| compound | space group | system | observed | functional | remark | result |
|---|---|---|---|---|---|---|
| NiAs-type CrSb | P63/mmc | at 10 GPa | CrSb (P63/mmc) at ambient pressure: volume 19.88 Å³/atom (diffraction) | DFT (PBEsol) | - | atomic volume 17.7 Å^3/atom |
| Ga₂NP | P3m1 | +2.4% uniaxial deformation along [0001] | - | WC | - | calculated band gap 0.00 eV |
| Mn7CdO12 | Im-3 | - | - | PBE+U | - | a 7.497 angstrom |
| NbTiO₄ | Pmn2₁ | - | - | DFT (PBEsol) | - | atomic volume 11.0 Å^3/atom |
| CaTi₂O₄ | Cmcm | +0.8% uniaxial deformation along [010] | - | PET-OMat-S (machine-learned potential) | - | E_strained − E_unstrained 0.476 meV/atom; uniaxial tensile stress (negative in compression) 1.751 GPa |
| LiGaTe₂ | R3m | - | - | DFT-LDA | - | average DOS within approximately ±0.2 eV of the Fermi level 0.445 states/eV per atom; Fermi-surface average of vF 5.723 10⁵ m/s |
| Cd₂SeS | P4̄m2 | +1.5% equibiaxial strain in (001) | - | SCAN | doubtful: the result may have an error that comes from the set-up or the analysis | lowest zone-centre optic mode frequency (negative when imaginary) 70.96 cm⁻¹ |
| TaNbRu₂Co₂ | Imm2 | - | - | r²SCAN+rVV10 | - | average DOS within approximately ±0.2 eV of the Fermi level 1.304 states/eV per atom |
| Cu₂InAlO₄ | P3̄m1 | with the lattice vectors of Cu₂GaAlO₄ | - | r²SCAN+rVV10 | - | conduction-band effective mass 0.59 m₀ |
| ZnSnO₂ | Imma | - | - | HSE06 hybrid DFT | - | calculated band gap 2.11 eV |
| rutile TiO₂ | P4₂/mnm | -1.5% equibiaxial strain in (110) | - | PET-MAD-S 1.6 (machine-learned potential) | - | E_strained − E_unstrained 9.174 meV/atom; mean in-plane stress σ∥ (positive = tensile) -9.703 GPa |
| WMoS₂Te₂ | P6̄m2 | +0.5% uniaxial deformation along [0001] | - | PET-OMAD-S+D3(BJ) (machine-learned potential) | without LO-TO splitting | highest Γ-point phonon frequency 426 cm⁻¹ |
| Cu₂ZnSnSe₄ | I4̄2m | - | - | DFT-LDA | - | lowest zone-centre optic mode frequency (negative when imaginary) 52.93 cm⁻¹ |
| GeScBiTe4 | I-4m2 | +3% uniaxial strain along [001], other dimensions held | - | r2SCAN meta-GGA | - | E_strained − E_unstrained 8.590 meV/atom; uniaxial tensile stress (negative in compression) 2.693 GPa |
| GaInO₃ | C2/m | - | GaInO3 (P63/mmc): volume 11.42 Å³/atom (diffraction) | DFT (PBE) | - | atomic volume 12.2 Å^3/atom |
| GeSc₂S₂Te₂ | R3m | - | - | vdW-DF-cx | - | hole effective mass (harmonic mean over directions) 0.285 m₀ |